Compound	Symmetry	System	Method	Result	measured
L12 MnNi3	Pm-3m	-	DFT (r2SCAN)	V/N 11 A^3/atom	volume = 11.60 Å³/atom (diffraction)
B20 RuGe	P213	(100) surface	the study of adsorption in HSE06 (starting from r²SCAN+rVV10's structures)	HSE06 adsorption energy of O 0.86 eV; HSE06 adsorption energy of S -0.95 eV; oxygen adsorption energy minus sulfur adsorption energy with the HSE06 hybrid functional 1.817 eV	-
hexagonal CdWN₂	P6₃/mmc	-	r²SCAN+rVV10	V/N 13 A^3/atom	-
orthorhombic ScPtZn₂(011)	Pmmn	-	DFT (r2SCAN)	work function Φ 3.5 eV	-
tetragonal Mg₄In₂N	I4₁/amd	-	DFT (r2SCAN)	E_form -0.4 eV atom⁻¹	-
BaMg4Si3	P4/mmm	-	DFT (PBEsol)	net spin moment 0.0 μB/atom	-
Ga2Si2O7	C2/c	-	DFT (r2SCAN)	E_form -2.6 eV atom⁻¹	-
trigonal Ir₂In₃	P3̄m1	-	DFT (r2SCAN)	G 54 GPa; tensile modulus 144 GPa	-